crystal, space group, observed, method, volume [Å³ per atom]
YSi, Cmcm, -, DFT (r2SCAN), 22
Cu2FeSnS4, P-42m, volume = 19.84 Å³/atom (diffraction), DFT (r2SCAN), 20
VHfGe, Fmmm, -, MACE-MPA-0 (machine-learned potential), 17
Au8Pd8PtRuBa6, P2, -, r2SCAN+rVV10, 21
SrPdP, Amm2, -, vdW-DF2, 24
SnCdAg2Se4, Fmm2, -, DFT-PBEsol, 27
CuInSe2, I-42m, CuInSe2 (I-42d): volume = 24.29 Å³/atom (diffraction), hybrid DFT (HSE06), 27
Nb2MoW3Cr2N4, I4mm, -, DFT-PBEsol, 12
Pb2GeBr6, P-31m, -, rev-vdW-DF2, 34
Cd6Sr2BaN6, P-31m, -, N12, 17
Cu2Sr2SSeF2, P4mm, -, SevenNet-l3i5 (machine-learned potential), 18
CdGa4Sb4S, R3m, -, DFT-PBEsol, 28
Cu6Pd5Pt, Cmmm, -, PET-OMat-S (machine-learned potential), 14
CoFeLaB2, I-4m2, -, DFT-PBEsol, 13
AlCo3, P-6m2, -, PET-OMat-S (machine-learned potential), 12
MgAs4, P21/c, MgAs4 (P41212): volume = 22.91 Å³/atom (diffraction), hybrid DFT (HSE06), 23